Calculated properties

HSE06 gives MoNaO₂ (P1̄) a computed width of the largest electronic gap close to E_F of 1.767 eV and a computed HOMO-LUMO gap of 1.767 eV.
GAM predicts that a Ga_Ge center (site 1 of 2) in Ag₄Ge₂HgS₇ (Cc) (1/4 substitution) has a computed width of the largest electronic gap close to E_F of 1.076 eV and a computed HOMO-LUMO gap of 0.000 eV.
r2SCAN gives Cu2MoSe4 (I-42m) a computed width of the largest electronic gap close to E_F of 1.011 eV and a computed HOMO-LUMO gap of 1.011 eV.
PBEsol gives SrCuBiS3 (Cmcm) a computed width of the largest electronic gap close to E_F of 1.566 eV and a computed HOMO-LUMO gap of 1.566 eV.
HSE06 gives Cl substituting for S (next to 1 Hg and 3 Zn) in HgZn2S2Te (P3m1) (1 in 8) a computed width of the largest electronic gap close to E_F of 0.496 eV and a computed HOMO-LUMO gap of 0.000 eV.
HISS predicts that a neutral V_S center (next to 3 Cr and 1 In) in AuCr₄InS₈ (F4̄3m) (supercell of 28 atoms) has a computed width of the largest electronic gap close to E_F of 1.466 eV, a computed HOMO-LUMO gap of 1.466 eV, a M_tot per cell of 24 μB and a largest on-site spin moment of 3.104 μB.
vdW-DF predicts that CaF₆Mn (P312) has a computed width of the largest electronic gap close to E_F of 2.408 eV and a computed HOMO-LUMO gap of 2.408 eV.
MS0 gives a Ce_Y center in fergusonite yttrium tantalate (C2/c) (1/4 substitution) a computed width of the largest electronic gap close to E_F of 3.827 eV and a computed HOMO-LUMO gap of 0.427 eV. As measured, undoped YTaO4 (C2/c) has a band gap of 5.0 eV (transmittance).
PBEsol gives potassium on the rubidium site in vacancy-ordered double perovskite Rb2PtCl6 (1 of 8 replaced) a computed width of the largest electronic gap close to E_F of 1.781 eV and a computed HOMO-LUMO gap of 1.781 eV.
r2SCANh+SOC predicts that Zn substituting for Hg (site 1 of 2) in BeHg6Te7 (R3) (1 in 12) (remark: doubtful: the k-mesh, or the interpolation on it, may be too coarse) has a computed width of the largest electronic gap close to E_F of 0.448 eV and a computed HOMO-LUMO gap of 0.448 eV.
HSE06 gives a Li_Cd center in CdMg₂O₅Zn₂ (I4̄m2) (1/5 substitution) a computed width of the largest electronic gap close to E_F of 2.867 eV, a computed HOMO-LUMO gap of 0.000 eV and a largest on-site spin moment of 0.115 μB.
vdW-DF3-opt2 predicts that cubic double perovskite strontium aluminum niobate has a computed width of the largest electronic gap close to E_F of 3.064 eV and a computed HOMO-LUMO gap of 3.064 eV.
HSE06 predicts that a neutral Alᵢ center in Al₃GaIn₄N₈ (Pm) (supercell of 32 atoms) has a computed width of the largest electronic gap close to E_F of 1.594 eV and a computed HOMO-LUMO gap of 0.000 eV.
HSE06 predicts that a Mn_Zn center (site 1 of 2) in Cd₃S₄Zn (P3m1) (1/6 substitution) has a computed width of the largest electronic gap close to E_F of 2.273 eV, a computed HOMO-LUMO gap of 2.273 eV, a M_tot per cell of 5 μB and a largest on-site spin moment of 4.492 μB.
DD-RSH-CAM predicts that AsGa₃P₂ (C2/m) has a computed width of the largest electronic gap close to E_F of 1.036 eV and a computed HOMO-LUMO gap of 1.036 eV.
HSE06 gives a neutral C_Ge center (next to 2 Ge and 2 Si) in C₃Ge₃Si₂ (Fmm2) (supercell of 40 atoms) a computed width of the largest electronic gap close to E_F of 1.107 eV and a computed HOMO-LUMO gap of 1.107 eV.
HSE06 gives Pb substituting for Na in NaLiS (P4/nmm) (6.25% Pb) a computed width of the largest electronic gap close to E_F of 2.163 eV, a computed HOMO-LUMO gap of 1.155 eV, a M_tot per cell of 1 μB and a largest on-site spin moment of 0.315 μB.
evGW@r2SCAN predicts that a neutral V_Se center in magnesium indium selenide (Fd3̄m) (supercell of 28 atoms) has a computed width of the largest electronic gap close to E_F of 1.489 eV and a computed HOMO-LUMO gap of 1.489 eV.
r2SCANh gives a neutral V_Al center (site 2 of 2) in Al₄O₇Zn (C2/c) (supercell of 48 atoms) a computed width of the largest electronic gap close to E_F of 2.670 eV, a computed HOMO-LUMO gap of 2.224 eV, a M_tot per cell of 3 μB and a largest on-site spin moment of 0.701 μB.
mTASK gives Ir substituting for Mg in Mg2SiO4 (Fd-3m) (1 in 8) a computed width of the largest electronic gap close to E_F of 1.175 eV and a computed HOMO-LUMO gap of 0.017 eV. Measurements on undoped Mg2SiO4 (forsterite, Pnma) find a band gap of 8.4 eV (single crystal).
HSE06 predicts that a neutral P_As center (next to 3 Ga and 1 In) in As₂Ga₂InP (Cm) (supercell of 36 atoms) has a computed width of the largest electronic gap close to E_F of 1.217 eV and a computed HOMO-LUMO gap of 1.217 eV.
HISS gives a Nb_In center in indium arsenide (Nb doping level: 25%) a computed width of the largest electronic gap close to E_F of 0.902 eV, a computed HOMO-LUMO gap of 0.902 eV, a M_tot per cell of 2 μB and a largest on-site spin moment of 1.482 μB. Experiment gives undoped InAs (F-43m) a band gap of 0.36 eV (300 K).
DD-RSH-CAM gives tetragonal strontium molybdate a computed width of the largest electronic gap close to E_F of 7.302 eV and a computed HOMO-LUMO gap of 7.302 eV.
HSE06 predicts that a neutral V_Se center (next to 3 Hg and 1 Zn) in Hg₂Se₃Zn (P3m1) (supercell of 24 atoms) has a computed width of the largest electronic gap close to E_F of 0.729 eV and a computed HOMO-LUMO gap of 0.729 eV.